DFT results

Crystal & Space group & Case & Functional & Remark & Result & measured \\
\hline
Sn$_{2}$PbBaO$_{6}$ & Amm2, orthorhombic & +3% biaxial strain in the (001) plane & SevenNet-l3i5 (machine-learned potential) & - & volume 15.1 Å3/atom & - \\
zinc-blende ZnSe & F-43m, cubic & +2% biaxial strain in the (111) plane, other dimensions held & SevenNet-0 (machine-learned potential) & - & E(ε) − E(0) 7.721 meV/atom; mean in-plane stress (negative in compression) 2.494 GPa & - \\
AlGaO3 & R3c & +2% biaxial strain in the (11-20) plane & PBEsol & - & E(ε) − E(0) 8.991 meV/atom; mean in-plane stress (negative in compression) 7.973 GPa & - \\
PbZnNi$_{2}$ & Fm-3m, cubic & - & PBEsol & - & theoretical density 11.43 g/cm³; mean NN distance 2.640 Å; lattice parameter along the a axis 6.096 Å; ⟨d$_{NN}$⟩ (Pb site, 8-fold coordination) 2.640 Å & - \\
K3PBr6 & Fm-3m & - & PBE & - & formation energy from the elements -1.19 eV atom⁻¹ & - \\
Sc$_{2}$GeSiO$_{7}$ & Cm, monoclinic & - & SevenNet-l3i5 (machine-learned potential) & - & min. optical phonon freq. at Γ (imag. as negative) 89.42 cm⁻¹ & - \\
Al$_{2}$ScYO$_{6}$ & P2$_{1}$/c, monoclinic & - & SevenNet-0+D3(BJ) (machine-learned potential) & without LO-TO splitting & highest-frequency Γ mode without LO–TO splitting 820 cm⁻¹ & - \\
WSSe & R3m, rhombohedral & - & HSE06@PBE & - & calculated electronic band gap 1.26 eV & WSSe (R3m): optical gap = 1.84 eV (film, 1 layer, photoluminescence band centre) \\
ordered InSe$_{0.75}$S$_{0.25}$ & P3m1, trigonal & - & PBE+D3(BJ) & - & volume 28.5 Å3/atom & - \\
sodium lanthanum titanate & P4/mmm, tetragonal & - & PBE & doubtful & m$_{h}$* (harmonic average over directions) 1.436 mₑ & - \\
NiCoB & Ima2, orthorhombic & -1.5% biaxial strain in the (001) plane & PBE & - & longest Ni bond length in the first coordination shell 2.677 Å; out-of-plane strain normal to (001) 1.530 % & - \\
MnTiPb$_{2}$O$_{6}$ & P4/mmm, tetragonal & - & MACE-MPA-0 (machine-learned potential) & - & min. optical phonon freq. at Γ (imag. as negative) -136.9 cm⁻¹ & - \\
Ni$_{2}$Fe$_{3}$Re$_{3}$ & Amm2, orthorhombic & on the lattice of Re3Fe3Pt2 & PBE & - & magnetization M 0.76 μB/atom & - \\
HfTi2SiO8 & Pmmm & - & PBEsol & - & m$_{h}$* (harmonic average over directions) 2.360 mₑ & - \\
CuIn4 & I4/mmm & +3% uniaxial strain along [100], other dimensions held & r2SCAN & - & density of states within about 0.2 eV of the Fermi energy 0.388 states/eV per atom & - \\
MoVGe$_{4}$ & P2$_{1}$/m, monoclinic & -2% uniaxial strain along [100] & PBEsol & - & volume 15.1 Å3/atom & - \\